Computed values

At the MACE-MPA-0 (machine-learned potential) level, WMnRuAl in F-43m, cubic shows a lowest q = 0 optical phonon frequency ν<sub>opt</sub> (minus sign if imaginary) of 147.2 cm-1.
At the rVV10 level, SnIn4Se7 in P-3m1 shows a formation energy from the elements of -0.46 eV/atom.
At the MACE-MPA-0 (machine-learned potential) level, LaNiRuGe2 in I-4m2 shows a Hill-averaged shear modulus G<sub>H</sub> of 43.65 GPa, a modulus of elasticity (Hill average) of 112.3 GPa, an elastic tensor component C<sub>11</sub> of 144.9 GPa, an elastic tensor component C<sub>12</sub> of 45.06 GPa, an elastic tensor component C<sub>13</sub> of 73.77 GPa and an elastic tensor component C<sub>33</sub> of 114.6 GPa.
According to GGA-PBEsol, TaNi<sub>2</sub> in Cmmm, orthorhombic has an average volume per atom of 12.7 Å^3/atom. In the lab, TaNi2 (I4/mmm) shows a volume of 13.11 Å³/atom (diffraction).
At the MACE-MPA-0 (machine-learned potential) level, TiPdGe in P-62m, hexagonal shows an average volume per atom of 15.8 Å^3/atom. In the lab, it shows a volume of 15.52 Å³/atom (293 K, diffraction).
At the PET-OMAD-S (machine-learned potential) level, In<sub>5</sub>Ga<sub>3</sub>P<sub>8</sub> in R3m, rhombohedral shows an average volume per atom of 23.4 Å^3/atom.
At the LDA level, Ga<sub>3</sub>AlP<sub>2</sub>Bi<sub>2</sub> in R3m, rhombohedral shows an average volume per atom of 24.9 Å^3/atom.
At the PET-OMat-S (machine-learned potential) level, In<sub>5</sub>Al<sub>2</sub>Sb<sub>7</sub> in I-4m2, tetragonal shows a formation energy from the elements of -0.11 eV/atom.
According to PET-OMAD-S (machine-learned potential), CaSn2S3 in I4/mmm has a lowest q = 0 optical phonon frequency ν<sub>opt</sub> (minus sign if imaginary) of 48.04 cm-1.
According to r²SCAN, Mg<sub>2</sub>TaO<sub>3</sub> in P-3m1, trigonal has a polycrystalline shear wave velocity of 3.958 km s⁻¹ and a Debye temperature from elastic constants of 613.5 K.
According to LAK, Cs<sub>2</sub>TeCl<sub>4</sub>I<sub>2</sub> in I4/m, tetragonal has a computed electronic band gap of 1.96 eV.
According to PET-OMAD-S (machine-learned potential), TiTaW<sub>4</sub> in Cmmm, orthorhombic has a Hill-averaged shear modulus G<sub>H</sub> of 82.24 GPa, a modulus of elasticity (Hill average) of 220.5 GPa, a ν<sub>H</sub> of 0.341, an aggregate compressional wave velocity V<sub>P</sub> of 4.514 km s⁻¹, a polycrystalline shear wave velocity of 2.219 km s⁻¹ and a Debye temperature from elastic constants of 294.5 K.
At the r²SCAN level, TaMo5 in Cmmm (at 10 GPa) shows a longest center-to-vertex distance in the Mo coordination polyhedron of 2.729 Å and a dilatation ΔV/V of -3.485 %.
According to BLYP, SrSbO<sub>3</sub> in R-3, rhombohedral has an electron band mass of 0.40 mₑ.
At the PET-MAD-S 1.6 (machine-learned potential) level, In<sub>2</sub>GaAl<sub>2</sub>N<sub>5</sub> in R3m, rhombohedral (remark: without LO-TO splitting) shows a maximum zone-center phonon frequency (no LO-TO splitting) of 800 cm-1.
According to GGA-PBEsol, FeAlGe in P4/nmm has a density of states within about 0.2 eV of the Fermi energy of 0.642 states/eV per atom, a Hill-averaged shear modulus G<sub>H</sub> of 78.16 GPa, a modulus of elasticity (Hill average) of 198.3 GPa, an elastic tensor component C<sub>11</sub> of 255.1 GPa, an elastic tensor component C<sub>12</sub> of 53.45 GPa and an elastic tensor component C<sub>13</sub> of 97.58 GPa.
According to r²SCAN, Cs<sub>2</sub>AlH<sub>5</sub> in P4/mmm, tetragonal has a lowest q = 0 optical phonon frequency ν<sub>opt</sub> (minus sign if imaginary) of 53.67 cm-1.
At the r²SCAN level, Ga5AlPSb5 in P3m1 (on the lattice of Ga5AlPAs5) shows an average nearest-neighbor distance of 2.416 Å and an average of the 4 shortest interatomic distances from the Sb site of 2.465 Å.
At the r²SCAN level, InAl<sub>3</sub>P<sub>3</sub>As in P3m1, trigonal (lattice fixed to that of GaAl<sub>3</sub>P<sub>3</sub>As) (remark: without LO-TO splitting) shows a maximum zone-center phonon frequency (no LO-TO splitting) of 489 cm-1.
At the PET-OMat-S (machine-learned potential) level, MgPtCu2 in P4/mmm (remark: without LO-TO splitting) shows a maximum zone-center phonon frequency (no LO-TO splitting) of 300 cm-1.
According to GGA-PBEsol, VMo<sub>2</sub>CrO<sub>6</sub> in R3, rhombohedral has a formation energy from the elements of -1.91 eV/atom.
According to LDA, NbSb2 in Immm has a density of states within about 0.2 eV of the Fermi energy of 0.959 states/eV per atom.
According to r²SCAN-L, Zr3InC in Pm-3m has a formation energy from the elements of -0.61 eV/atom.
At the GGA-PBEsol level, BaCaMg4Sb2Bi2 in Cm shows an aggregate compressional wave velocity V<sub>P</sub> of 3.734 km s⁻¹, a polycrystalline shear wave velocity of 2.185 km s⁻¹ and a Debye temperature from elastic constants of 230.4 K.